DFT results

| Crystal | Symmetry | System | observed | Theory | Remark | Result |
|---|---|---|---|---|---|---|
| 2H-SiC | P63mc | - | SiC (α, wurtzite, P63mc): electron mass = 0.6 m_e | DFT (LDA) | - | effective mass of electrons 0.35 m_0 |
| bcc cobalt metal | - | - | Co (Im-3m): ordered moment = 1.7 μB (film, for Co) | LAK | - | density of states within about 0.2 eV of the Fermi energy 0.809 states/eV per atom; average v_F 5.580 10⁵ m/s; spin polarization near the Fermi level -69.87 %; maximum site-projected spin moment 1.981 Bohr magnetons |
| ordered CdS0.5Se0.5 | No. 160 | at p = 3 GPa | - | DFT-PBE | - | calculated minimum vertical band gap 0.721 eV |
| LiVSe2 | R-3m | at 6 GPa | - | DFT-PBE | - | total DOS at the Fermi energy 1.252 states/eV per atom; average v_F 0.935 10⁵ m/s; spin polarization near the Fermi level 99.06 %; maximum site-projected spin moment 1.755 Bohr magnetons |
| K2NaGaAs2 | Ibam | -3% biaxial strain in the (001) plane, other dimensions held | - | PBE0@PBE | - | calculated minimum vertical band gap 2.562 eV |
| ordered Al0.6In0.2Ga0.2N | No. 160 | - | - | DFT (LDA) | - | lowest optical-branch frequency at the BZ center (negative for an imaginary mode) 101.0 1/cm |
| HfNaTeSe | R3m | at 8 GPa | - | DFT-PBEsol | - | unit-cell edge length a 3.713 Å; c-axis length 21.38 Å; volumetric mass density 7.962 g/cm^3; mean nearest-neighbour (NN) spacing 2.711 Å |
| Co3Pt2 | No. 12 | - | - | MACE-MPA-0 (machine-learned potential) | - | lowest optical-branch frequency at the BZ center (negative for an imaginary mode) 119.0 1/cm |
| Zr2NiZnGe2 | No. 71 | (010) plane strained biaxially by -2.4% | - | PET-MAD-S 1.6 (machine-learned potential) | - | strain energy 15.40 meV atom⁻¹; average of the two in-plane principal stresses (tension taken as positive) -6.476 GPa |
| ordered Si0.5Ge0.5 | No. 8 | at p = 0.5 GPa | - | MACE-MPA-0 (machine-learned potential) | - | mean atomic volume 21.6 Å3/atom |
| Sr2HfRuO6 | No. 127 | - | - | DFT-PBEsol | doubtful: it includes the strain energy of another functional's geometry | enthalpy of formation -2.67 eV atom⁻¹ |
| W5Mo2 | No. 69 | - | - | EAM (force field) | - | arithmetic mean of the Voigt and Reuss shear moduli 148.1 GPa; Hill Young's modulus E_H 381.5 GPa |